With PBE+D4+SOC, we obtain for the cadmium zinc sulfide CdZnS$_{2}$ in P$\bar{4}$m2 a lowest optical-branch frequency at the BZ center (negative for an imaginary mode) of 65.50 1/cm.
Calculations on 2H-copper aluminum oxide in P6$_{3}$/mmc (at 4 GPa) with LDA yield a V/N of 9.4 Å3/atom. Experiment gives CuAlO2 (P63/mmc) at ambient pressure a volume of 9.99 Å³/atom (diffraction).
Calculations on HfSiC2 in P63mc (+1.6% biaxial strain in the (0001) plane) with PBE yield a V/N of 13.6 Å3/atom.
With PBE, we obtain for intermetallic MnAuCoNi$_{5}$ in Pmmm a net magnetic moment μ of 0.94 μB per atom.